Task: estimate the rVV10 result for SrMgSCl$_{2}$ [P2/m, no. 10].
Answer: isotropic shear modulus μ (Hill approximation) 9.22 GPa, modulus of elasticity (Hill average) 24.88 GPa and ν$_{VRH}$ 0.349

Q: What does SevenNet-l3i5 (machine-learned potential) give for BaCo$_{2}$Ge [P6$_{3}$/mmc, no. 194]?
A: The atomic volume is 20.8 Å³/atom.

Q: What does DFT-HSE06 give for Mg2SnSiN4 [I-4]?
A: The D$_{calc}$ is 4.312 g/cc and the average nearest-neighbor distance is 1.878 Å.

Q: What does DFT-r2SCAN give for Cs$_{2}$HfO$_{3}$ [P2$_{1}$/c, no. 14]?
A: The lowest ω$_{opt}$(Γ) (< 0 if imaginary) is 16.38 cm^-1.

Task: estimate the DFT-PBEsol result for TaW$_{2}$Ti$_{4}$V$_{2}$ [C2/m, no. 12].
Answer: atomic volume 15.6 Å³/atom

Q: What does DFT-HSE06 give for Cs$_{2}$Pb$_{2}$AsP [R3m, no. 160]?
A: The electron band mass is 0.31 m0.

Task: estimate the DFT-PBEsol result for HfMn$_{2}$Sb$_{2}$ [I4/mmm, no. 139].
Answer: magnetization M 1.16 μB per atom

Task: estimate the N12-SX result for AuS [P6$_{3}$/mmc, no. 194].
Answer: N(E) within ~0.2 eV of E$_{F}$ 0.487 states/eV per atom and mean Fermi speed 7.267 10⁵ m/s

Task: estimate the r²SCAN+rVV10 result for In$_{2}$Al$_{2}$PAs$_{3}$ [Cmmm, no. 65] (remark: doubtful: it includes the strain energy of another functional's geometry).
Answer: formation energy per atom -0.15 eV/atom

Task: estimate the DFT-r2SCAN result for Pb2CoTeO6 [R-3] (+2.4% uniaxial strain along [0001]).
Answer: atomic volume 13.0 Å³/atom
Experiment gives unstrained Pb2CoTeO6 (Fm-3m) a volume of 12.82 Å³/atom (diffraction).

Task: estimate the HSE06+D3(BJ) result for C$_{16}$H$_{11}$ClO [P1, no. 1] (uniaxial [010] strain of +2.25%, laterally clamped) (remark: doubtful).
Answer: electron band mass 6.00 m0

Q: What does BEEF-vdW give for GePtS$_{2}$Te$_{2}$ [P-3m1, no. 164]?
A: The N(E) within ~0.2 eV of E$_{F}$ is 0.648 states/eV per atom.